Calculated properties

formula	space group	case	method	remark	result	experiment
Sn4S5Se3	P3m1	+2.4% biaxial strain in the (0001) plane, other dimensions held	MACE-MPA-0+D3(BJ) (machine-learned potential)	-	E_strain 11.88 meV atom⁻¹; mean in-plane stress (negative in compression) 3.151 GPa	-
Y3Au4	R-3	-	r²SCAN	-	mass per unit volume 11.20 g cm⁻³; ⟨d_NN⟩ 2.900 Å; unit-cell parameter a 13.42 Å; unit-cell edge length c 6.018 Å; average Y-site bond length (10 nearest neighbors) 3.127 Å	a = 13.366, c = 5.964 Å (296 K, X-ray diffraction)
LiC	P63/mmc	-	PBEsol	-	E_form 2.13 eV atom⁻¹	Li2C2 (Immm): formation enthalpy -59.4 kJ/mol (give or take 0.022, at 298 K, from the heat of hydrolysis)
CdBe4S5	R3m	-	PBEsol	-	mass per unit volume 3.206 g cm⁻³; ⟨d_NN⟩ 2.125 Å; unit-cell parameter a 3.525 Å; unit-cell edge length c 44.57 Å; average Be-site bond length (4 nearest neighbors) 2.129 Å	-
In4SeS3	Pm	-	PBE	doubtful: it relaxed to a cell whose proportions differ from the given one's by over 8%	E_form -0.51 eV atom⁻¹	-
ZnSiN2	R3m	+1.6% biaxial strain in the (0001) plane	HSE06@PBE	-	calculated minimum direct band gap 2.029 eV	-
ZrS2	P21/c	-	PET-OMAD-S (machine-learned potential)	-	V/N 19.8 Å^3/atom	-
TaRe	P4/nmm	-	PBE	-	mass per unit volume 18.52 g cm⁻³; ⟨d_NN⟩ 2.746 Å; unit-cell parameter a 3.193 Å; unit-cell edge length c 6.459 Å; average Re-site bond length (8 nearest neighbors) 2.758 Å	-
Sn3PbGe4Si4	Cm	+1% uniaxial strain along [010]	GFN1-xTB (tight binding)	-	V/N 26.6 Å^3/atom	-
ScPb2NbO6	Pmm2	-	MACE-MPA-0 (machine-learned potential)	without LO-TO splitting	highest-frequency Γ mode without LO–TO splitting 708 cm-1	-
ZnSnO3	P2/c	-2% biaxial strain in the (001) plane	PBEsol	-	calculated band gap E_g 0.00 eV	unstrained ZnSnO3 (R-3): optical gap 3.7 eV (at an unstated temperature, by optical absorption)
MoSiC2	P63mc	at 6 GPa	r²SCAN	-	calculated band gap E_g 0.00 eV	-
FeCo2Pt	Cm	+1.5% uniaxial strain along [001]	PBEsol	-	calculated band gap E_g 0.00 eV	-
Mg2STe	P3m1	+1% biaxial strain in the (11-20) plane	PBE	-	E_strain 1.137 meV atom⁻¹; mean in-plane stress (negative in compression) 0.609 GPa	-
Ti2Al3	R-3m	-	PBEsol	-	calculated band gap E_g 0.00 eV	-
FeSbO4	F222	+1.6% biaxial strain in the (100) plane	LDA+U	-	maximum local spin moment 4.019 μ_B	-